r2SCAN run on ZnMg4Se5 (R3m) finished: cell volume per atom = 25.6 Å^3/atom
r2SCAN run on Al2CuAsSe2 (I-4m2) finished: cell volume per atom = 22.0 Å^3/atom
r2SCAN run on TaTe4 (P4/ncc) finished: cell volume per atom = 30.4 Å^3/atom; vs measured: TaTe4 (P4cc): volume 28.89 Å³/atom (diffraction)
r²SCAN+U run on NaFeTi3O8 (Cm) finished: cell volume per atom = 11.2 Å^3/atom
r²SCAN+rVV10 run on SnS2 (I-42d) finished: cell volume per atom = 27.0 Å^3/atom
r²SCAN+rVV10 run on SbAsS3 (P2_1/c) finished: cell volume per atom = 24.9 Å^3/atom
r²SCAN+rVV10 run on SnPdNb2 (Immm) finished: cell volume per atom = 17.5 Å^3/atom
r²SCAN+D4 run on YCI (C2/m) finished: cell volume per atom = 24.9 Å^3/atom; vs measured: volume 24.03 Å³/atom (diffraction)
r²SCAN+rVV10 run on pyroxene-type GaBiO3 finished: cell volume per atom = 13.7 Å^3/atom
r2SCAN run on AlLa2N3 (C2/c) finished: cell volume per atom = 15.3 Å^3/atom
r2SCAN run on PbRb3F6 (P2_1/c) finished: cell volume per atom = 21.4 Å^3/atom
r²SCAN+rVV10 run on MgCa3S4 (P4/mmm) finished: cell volume per atom = 21.6 Å^3/atom